Calculated properties

Q: What does HSE06@PBE give for AlB3N4 (Pm) (+1% axial strain in the [100] direction)?
A: The calculated bandgap is 4.33 eV.

Task: estimate the r2SCAN+rVV10 result for CuAu (Pm-3m) (lattice fixed to that of CuZn).
Answer: calculated bandgap 0.00 eV

Task: estimate the TASK result for thiogallate-type CdAl2S4 (external pressure of 6 GPa).
Answer: calculated bandgap 4.47 eV
In the lab, CdAl2S4 (I-4) at ambient pressure shows a band gap of 3.82 eV (single crystal, 295 K, transmittance and reflectance).

Task: estimate the PBEsol result for Sc2TaNbO8 (Immm) (lattice fixed to that of Lu2TaNbO8).
Answer: calculated bandgap 2.14 eV

Task: estimate the GW (G0W0 from PBE) result for rock-salt SrTe (Fm-3m) (+2% axial strain in the [111] direction).
Answer: calculated bandgap 2.88 eV
Experimentally, unstrained SrTe (Fm-3m) has a smallest direct gap of 3.6 eV (optical spectroscopy).

Task: estimate the PBEsol result for NaYF4 (R-3m) (+1.5% strain along [0001], no Poisson relaxation).
Answer: calculated bandgap 6.64 eV

Task: estimate the HSE06@PBE result for Cd4HgS5 (P63mc).
Answer: calculated bandgap 1.57 eV

Q: What does PBEsol give for Fe3Co3Ga2C (P4mm) (+1% (001) biaxial strain, out-of-plane dimension fixed)?
A: The calculated bandgap is 0.00 eV.

Task: estimate the SCAN result for Cd2SSe (R-3m) (on the lattice of Sn2SSe) (remark: doubtful: the gap is so narrow that the bands may be crossed or inverted).
Answer: calculated bandgap 0.11 eV

Task: estimate the PBE result for V2NbMoO8 (Pm).
Answer: calculated bandgap 0.00 eV

Task: estimate the HSE06 result for GeBi2S2Te2 (Imm2).
Answer: calculated bandgap 0.00 eV

Q: What does RPBE give for Sr2ZrTiO6 (P4mm)?
A: The calculated bandgap is 2.05 eV.

Q: What does PBE give for TiTaRu2 (Fm-3m) (at 12 GPa)?
A: The calculated bandgap is 0.00 eV.

Q: What does PBEsol give for GeSb2S2Te2 (Cm) (at 1.5 GPa)?
A: The calculated bandgap is 0.00 eV.

Q: What does HSE06@PBE give for a sheet of ordered In0.5Ga0.5Se?
A: The calculated bandgap is 2.44 eV.

Q: What does r2SCAN give for NaBaHfBiO6 (F-43m)?
A: The calculated bandgap is 1.95 eV.

Task: estimate the revPBE result for Fe2Co3Pt (Cmmm).
Answer: calculated bandgap 0.00 eV

Task: estimate the PBEsol result for ZrGeO4 (I-4m2) (biaxial ε_∥ = -1.5%, (110) plane).
Answer: calculated bandgap 3.09 eV

Q: What does HSE06@PBE give for corderoite (Hg3S2Cl2) (I213) (at 2 GPa)?
A: The calculated bandgap is 3.05 eV.
Measurements on Hg3S2Cl2 (I213) at ambient pressure find a band gap of 2.56 eV (indirect).

Task: estimate the PBEsol result for KNbO3 (R-3).
Answer: calculated bandgap 3.98 eV

Task: estimate the revPBE result for NiAg3 (P4/mmm).
Answer: calculated bandgap 0.00 eV

Q: What does PBEsol give for Al3As2Sb (Imm2) (+2.4% axial strain in the [100] direction)?
A: The calculated bandgap is 1.00 eV.

Task: estimate the HSE06@PBE result for GeSi5C6 (P3m1) (+3% axial strain in the [11-20] direction).
Answer: calculated bandgap 2.23 eV

Task: estimate the PBEsol result for Co2PtNi (Cmmm) (-1.5% axial strain in the [001] direction).
Answer: calculated bandgap 0.00 eV

Q: What does r2SCAN give for ordered Y5Ge1.5Si1.5 (P-62m)?
A: The calculated bandgap is 0.00 eV.

Task: estimate the HSE06@PBE result for SnSiO4 (Cc) (-0.5% uniaxial strain along [100]).
Answer: calculated bandgap 4.51 eV

Q: What does PBE give for L12 Fe3Ga (-0.8% axial strain in the [001] direction)?
A: The calculated bandgap is 0.00 eV.

Task: estimate the vdW-DF2 result for Ga2AlN3 (R3) (biaxial ε_∥ = +1.2%, (0001) plane).
Answer: calculated bandgap 2.45 eV
Measurements on Ga2AlN3 (alloy, P63mc) find a band gap of 4.09 eV (film, photoluminescence peak).

Task: estimate the GW (G0W0 from PBE) result for CsI (Fm-3m) (biaxial ε_∥ = +1.5%, (001) plane).
Answer: calculated bandgap 5.89 eV
Experimentally, unstrained CsI (phase not stated) has a band gap of 6.2 eV (Tl-activated, approximate).

Q: What does HSE06@PBE give for ZrHfO4 (P-4m2)?
A: The calculated bandgap is 6.29 eV.

Q: What does HSEsol give for a sheet of La2SSe2?
A: The calculated bandgap is 3.02 eV.

Task: estimate the LDA result for WMo2S4Se2 (P3m1) (+2.25% axial strain in the [1-100] direction).
Answer: calculated bandgap 0.37 eV